When GeSi3 [P2/m] is calculated with GFN1-xTB (tight binding) (remark: doubtful: the gap is so narrow that the bands may be crossed or inverted), the calculated band gap is 0.05 eV.

We ran r2SCAN on a (100)-oriented surface of W3Ge2Si4 [Fmm2] (6.9 Å film) and found that its calculated band gap is 0.00 eV.

We ran PBE+D3(BJ) on CuAu [C2/m] and found that its calculated band gap is 0.00 eV.

When a (11-20)-oriented surface of In2Ga3As4Sb [R3m] (4.2 Å film) is calculated with PBEsol, the calculated band gap is 1.38 eV.

We ran r2SCAN+rVV10 on germanium (Ge) and found that its calculated band gap is 0.29 eV.

When TaNb3P4 (tantalum niobium phosphide) [C2] is calculated with WC, the calculated band gap is 0.00 eV.

Experimentally, InP (P63mc) has a band gap of 1.42 eV (nanostructure, 300 K, photoluminescence). We ran HSE06@PBE on a (10-10)-oriented surface of wurtzite indium phosphide [P63mc] (3.6 Å film) and found that its calculated band gap is 2.33 eV.

When ZrTiSi2 [Pmn21] is calculated with rev-vdW-DF2, the calculated band gap is 0.00 eV.